Calculated properties

| Formula | Symmetry | Case | Method | Remark | Result | measured |
|---|---|---|---|---|---|---|
| tetragonal PbTiO3 | #99 | - | PBE | - | volume 14 Å³/atom | volume = 12.66 Å³/atom (90 K, diffraction) |
| Ga3As2Sb | #119 | - | LDA | - | calculated band gap 0.0 eV | - |
| MgCd2Te3 (magnesium cadmium telluride) | #156 | - | PBEsol | - | density 5.144 g/cm³; mean distance to the nearest neighbour 2.803 Å; lattice constant a 4.583 Å; lattice constant c 22.43 Å; mean distance from the Cd site to its 4 nearest neighbours 2.812 Å | - |
| WTe2 (tungsten telluride) | - | 2D slab | LDA | - | electron affinity 3.8 eV | - |
| SiS2 | #14 | - | r²SCAN+rVV10 | - | volume 23 Å³/atom | SiS2 (I-42d): volume = 21.34 Å³/atom (diffraction) |
| Fe3NiN | Pm-3m | at 3 GPa | PBEsol | - | volume 10 Å³/atom | - |
| Na2PdC2 (sodium palladium carbide) | #164 | - | GLLB-SC | doubtful | hole mass (harmonic mean over directions) 0.818 m_e | - |
| Ta3WC4 (tantalum tungsten carbide) | #166 | at 10 gigapascals | PBEsol | - | lattice constant a 3.096 Å; lattice constant c 30.27 Å; density 15.36 g/cm³; mean distance to the nearest neighbour 2.181 Å; shortest distance from C to its first shell of neighbours 2.166 Å; longest distance from C to its first shell of neighbours 2.199 Å | - |
| YScO3 (yttrium scandium oxide) | #194 | under biaxial strain of +1.5% in the (0001) plane | PBE | - | energy relative to the unstrained cell 4.872 meV/atom; mean in-plane stress, positive in tension 3.842 GPa | - |
| Fe6PtNi5 intermetallic | #123 | under uniaxial strain of +1.6% in the [110] direction | PET-OMat-S (machine-learned potential) | - | energy relative to the unstrained cell 1.216 meV/atom; uniaxial stress, positive in tension 2.098 GPa | - |
| zinc-blende GaP | F-43m | - | LDA | - | mean electronic relative permittivity 10.65; long-wavelength refractive index (mean over directions) 3.264; birefringence (extraordinary less ordinary index) 0.000 | electronic permittivity = 9.04 (zincblende), refractive index = 3.3 (300 K) |
| SnGeSi2O8 | #10 | - | WC | - | hole mass (harmonic mean over directions) 1.419 m_e | - |
| CaNi2P2 | I4/mmm | +1.2% uniaxial strain along [001] | MACE-MPA-0 (machine-learned potential) | - | energy relative to the unstrained cell 0.866 meV/atom; uniaxial stress, positive in tension 1.590 GPa | - |
| TiMo intermetallic | #221 | - | LAK | doubtful: it includes the strain energy of another functional's geometry | energy of formation 0.1 eV/atom | - |
| HfTaV2Si4 | Pmmm | on the lattice of HfTaTi2Si4 | PBE | doubtful: the average over energy may be far from the value at the Fermi level itself, and can even change the other way | density of states within about 0.2 eV of the Fermi level 0.644 states/eV per atom | - |
| AuSn3 intermetallic | #221 | - | AM05 | - | mean Fermi velocity 9.374 10⁵ m/s | - |